Computed values

According to r²SCAN+D4, rhombohedral RbPF6 (R-3) has a lowest zone-centre optic mode frequency (negative when imaginary) of 69.12 cm^-1, an average high-frequency dielectric constant of 1.906, a mean long-wavelength refractive index of 1.380 and an optical anisotropy Δn (ne − no) of 0.012.
In experiments on unstrained AlN (P63mc), the volume is 10.43 Å³/atom (diffraction). At the PET-OMAD-S+D3(BJ) (machine-learned potential) level, zinc-blende AlN (-0.8% biaxial strain in the (001) plane) shows a volume of 10.2 A^3/atom.